First-principles data

| Compound | Space group | Case | Functional | Result | expt. |
|---|---|---|---|---|---|
| Rb3Nb2AsSe11 | Cc | on the r2SCAN+rVV10 structure | r²SCANh | computed band gap 2.0 eV | - |
| rhombohedral BiFeO3 | R3c | - | revTPSS | spin moment of Fe 3.57 μB | ordered moment = 3.7 μB (perovskite, for Fe, neutron diffraction) |
| B1 sodium iodide | - | geometry from r2SCAN plus rVV10 nonlocal correlation | r²SCAN with spin-orbit coupling, by independent particles and with the shift to HSE06's gap | electronic permittivity 3.42 | electronic permittivity = 2.91 (NaCl structure, square of refractive index) |
| tetragonal BiOCl | P4/nmm | - | DFT (PBEsol) | energy of formation -1.3 eV/atom | formation enthalpy = -367.2 kJ/mol |
| IrSe2 | Pnma | - | vdW-DF3-opt2 | energy of formation -0.3 eV/atom | - |
| CaFeSi2O6 | No. 15 | - | rev-vdW-DF2 | volume 11 Å³/atom | volume = 11.23 Å³/atom (100 K, diffraction) |
| D022 TiAl3 | I4/mmm | - | r²SCAN+rVV10 | energy of formation -0.4 eV/atom | formation enthalpy = -142.26 kJ/mol (298 K) |
| C40 vanadium disilicide | - | - | DFT (PBE) | lattice constant a 4.565 Å; lattice constant c 6.369 Å | a = 4.571, c = 6.372 Å |
| spinel tin nitride | No. 227 | - | PBE0 | elastic constant C33 299 GPa; elastic constant C44 147 GPa; elastic constant C66 147 GPa | - |
| HfAu2 | No. 139 | structure from r2SCAN relaxation | RPA | energy of formation -0.5 eV/atom | - |
| barium titanium germanate | No. 35 | - | PBE0 | computed band gap 6.4 eV | - |
| Lu5Ge3 | No. 193 | - | RPBE | lattice constant a 8.370 Å; lattice constant c 6.294 Å | a = 8.24, c = 6.17 Å (hexagonal) |